GdBi11O12(CO3)(SO3)5 [P1, No. 1] / r2SCAN / bulk elastic modulus: 57 GPa
Cu2MgSiSe4 [I-42m, No. 121] / r²SCAN+rVV10 / bulk elastic modulus: 69 GPa
AgZn6Al17O32 [P-42m, No. 111] / r2SCAN / bulk elastic modulus: 210 GPa
AuCrO2 [R-3m] / r2SCAN / bulk elastic modulus: 183 GPa
ScWMo2 [P4/nmm, No. 129] / PBEsol / bulk elastic modulus: 152 GPa
CuAl3 [Pmm2, No. 25], spin polarization neglected / r2SCAN / bulk elastic modulus: 103 GPa
W5Si3 [P4/nmm] / r2SCAN / bulk elastic modulus: 274 GPa
LiSnN [P63mc, No. 186] / r²SCAN+rVV10 / bulk elastic modulus: 60 GPa
ReIr2 [Cmcm] / r2SCAN / bulk elastic modulus: 396 GPa
CsSc2ZrAsTe3 [R3m, No. 160] / r2SCAN / bulk elastic modulus: 50 GPa
Ni2Pt3 [I4/mmm, No. 139] / r2SCAN / bulk elastic modulus: 240 GPa
EuHg7P16 [P-6m2, No. 187] / r²SCAN+rVV10 / bulk elastic modulus: 34 GPa
Sr4PdSe3 [R-3m] / r²SCAN+rVV10 / bulk elastic modulus: 45 GPa
Rb3(SH)2(SeH) [P21/m, No. 11] / r²SCAN+rVV10 / bulk elastic modulus: 15 GPa
WSeS [C2/m, No. 12] / r²SCAN+rVV10 / bulk elastic modulus: 55 GPa
Mg2C3 [Pnnm] / r2SCAN / bulk elastic modulus: 96 GPa [lab value: Mg2C3 (C2/m): bulk modulus = 103 GPa (powder, X-ray diffraction in a diamond anvil cell)]